Calculated properties

[r2SCAN] Ta2S, P_S center in a sheet, 1 of 8 replaced: unit-cell edge length a = 3.317 Å, distance between the outermost atomic planes = 6.952 Å, ⟨d⟩ from the doped site to its 5 NNs = 2.575 Å, relative change in area per atom = 0.035 %
[optPBE-vdW] ZrRh2Cu (#123), Zn_Cu center, 1 of 8 replaced (remark: doubtful: it includes the strain energy of another functional's geometry): substitution energy E_sub = -0.75 eV
[HSE06] CrMnCoSi (#216), (110) surface plane, t_film = 4.0 Å: magnetization M = 2.29 Bohr magnetons per atom
[r2SCAN+D3(BJ)] CaLaRh2Sn4 (#2): E_form = -0.79 eV/atom
[r2SCAN+SOC] W3B2 (P4/mbm): DOS near EF (about ±0.2 eV) = 0.388 states/eV per atom
[r2SCAN] VIr3 (#221), Pt_Ir center, 1 of 24 replaced: substitution energy E_sub = 0.13 eV
[SevenNet-l3i5 (machine-learned potential)] Rh2ZnIn2 (#127) (remark: without LO-TO splitting): ω_max(Γ) = 203 cm^-1
[HSE12] Fr2NaAsBr6 (#225), (110) surface plane, t_film = 15.6 Å: E_vac − E_CBM = 3.18 eV
[MACE-MPA-0 (machine-learned potential)] HgTl2SnI4 (C2/m), (010) surface, 11.6 Å film: surface energy σ = 0.12 J m-2
[PBEsol+DMFT] IrCo (#166), (0001) surface plane, t_film = 8.3 Å: largest paramagnetic-state d-shell local moment at long times = 0.893 Bohr magnetons, largest equal-time local magnetic moment of any d shell = 1.683 Bohr magnetons, quasiparticle mass enhancement = 1.982
[HSE06] Al5N3O3 (#25), F_O center (2-fold site), 1 of 12 replaced: calculated largest eigenvalue gap in the neighborhood of the Fermi level = 5.098 eV, calculated ε(lowest unoccupied) − ε(highest occupied) = 0.000 eV
[HSE06] Ge2TeSe2S4 (#12): calculated band gap = 0.41 eV
[r2SCAN-L] Ti7Cu3Al4 (#99), Sn_Al center (site 2 of 4), 25% Sn doping: DOS near EF (about ±0.4 eV) = 1.003 states/eV per atom
[mBEEF] Nb2CuAl3 (#194), (10-10) surface plane, t_film = 8.8 Å (remark: doubtful: it includes the strain energy of another functional's geometry): surface energy σ = 2.13 J m-2
[PBEsol] β-CuCNS (#186), Rh_Cu center, 25% Rh doping: calculated largest eigenvalue gap in the neighborhood of the Fermi level = 0.636 eV, calculated ε(lowest unoccupied) − ε(highest occupied) = 0.000 eV [measured: undoped CuCNS (P63mc): band gap 3.6 eV]
[SevenNet-0 (machine-learned potential)] YAgSn (#186), (10-10) surface plane, t_film = 4.0 Å: surface energy σ = 1.08 J m-2